{"compound": "omeiite (OsAs2)", "method": "RPBE", "a [Å]": 5.497, "unit-cell edge length b [Å]": 6.281, "c-axis length [Å]": 3.069, "experiment": "a = 5.406, b = 6.175, c = 2.994 Å (298 K, diffraction, on the paper's own axes)"}